According to HSE06@PBE, ordered MgSe0.5S0.5 (P63mc, hexagonal) has a theoretical smallest direct gap of 3.747 eV.
According to r²SCAN, Pt6Ge2Si (P-62m, hexagonal) (ε_[1-100] = +2%, uniaxial) has an electronic density of states near the Fermi level (within about 0.2 eV) of 0.191 states/eV per atom.
According to GW (G0W0 from LDA), cubic perovskite RbPbBr3 (at 2 gigapascals) has a theoretical smallest direct gap of 2.351 eV.
According to WC, HfCr2N3 (I4/mmm, tetragonal) has a magnetization M of 0.89 μB/atom.
According to MS2, RuNi2Ga (Fm-3m, cubic) (remark: doubtful) has an atomic volume of 12.0 A^3/atom.
According to PET-OMat-S+D3(BJ) (machine-learned potential), Sc2InAlN4 (R-3m, rhombohedral) (under biaxial strain of -1.2% in the (0001) plane) has an atomic volume of 10.6 A^3/atom.
According to PBEsol, VTiTaC3 (I4mm, tetragonal) has a lattice constant a of 3.048 angstrom, a cell parameter along the c axis of 12.86 angstrom, a ρ_calc of 8.774 g/cm^3, a ⟨d_NN⟩ of 2.088 angstrom, a shortest Ti–neighbor distance in the first coordination shell of 2.071 angstrom and a longest center-to-vertex distance in the Ti coordination polyhedron of 2.214 angstrom.
According to r²SCAN, Sc2InAlO6 (P-6m2, hexagonal) has an average electron effective mass of 0.60 m_0.
According to WC, TiCrN (P3m1) (remark: doubtful: the average over energy may be far from the value at the Fermi level itself, and can even change the other way) has an electronic density of states near the Fermi level (within about 0.2 eV) of 0.456 states/eV per atom.
At the r²SCAN level, FeCoCu (P3m1, trigonal) shows a magnetization M of 1.45 μB/atom.
At the PET-OMat-S+D3(BJ) (machine-learned potential) level, litharge (PbO) (under biaxial strain of -0.5% in the (001) plane) shows a lowest zone-center optical phonon frequency (negative if imaginary) of 81.11 1/cm.
At the PBE level, Ba3Zr2SnO9 (P4/mmm, tetragonal) shows an average electron effective mass of 0.43 m_0.
According to PBEsol, Sr2H2ClBr (P4mm) has an atomic volume of 19.9 A^3/atom.
According to PBE, InAlAsBi (Pm, monoclinic) (with the lattice vectors of InAlAsSb) (remark: without LO-TO splitting) has a highest optical phonon frequency at Γ of 323 1/cm.
At the PET-OMAD-S (machine-learned potential) level, LiAlPI (R3m, rhombohedral) shows a K_0 of 20 GPa.
At the PBEsol level, Co10Rh5Ni (Pm, monoclinic) shows an E_f of 0.04 eV atom⁻¹.
At the r²SCAN level, NiCu2Hg (P4/mmm, tetragonal) shows a lowest zone-center optical phonon frequency (negative if imaginary) of 100.5 1/cm.
According to SevenNet-l3i5 (machine-learned potential), InSbTe3 (Immm) has an E_f of -0.15 eV atom⁻¹.
At the LDA level, ScAg2 (I4/mmm, tetragonal) shows an electronic density of states near the Fermi level (within about 0.2 eV) of 0.404 states/eV per atom and an average Fermi velocity of 5.150 10⁵ m/s.
According to PET-OMAD-S+D3(BJ) (machine-learned potential), YSc5GaN7 (Cm, monoclinic) (under biaxial strain of +2.4% in the (001) plane) has an atomic volume of 11.5 A^3/atom.
At the PBEsol level, Li4BaN2 (I41/amd, tetragonal) (under biaxial strain of +1% in the (110) plane) shows a lattice constant a of 3.834 angstrom, a cell parameter along the c axis of 28.31 angstrom, a ρ_calc of 3.083 g/cm^3, a ⟨d_NN⟩ of 2.102 angstrom, a shortest Li–neighbor distance in the first coordination shell of 1.922 angstrom and a longest center-to-vertex distance in the Li coordination polyhedron of 2.264 angstrom.
According to AIREBO (force field), C (Fd-3m, cubic) (under biaxial strain of +1.5% in the (001) plane) has an atomic volume of 5.8 A^3/atom. Measurements on unstrained C (Fd-3m) find a volume of 5.67 Å³/atom (323 K, diffraction).
At the PBE+U level, KNa3EuSn6 (P63/mmc, hexagonal) shows an atomic volume of 31.6 A^3/atom.
According to GW (G0W0 from PBE), CaCdZnS3 (P3m1, trigonal) has a theoretical band gap of 2.52 eV.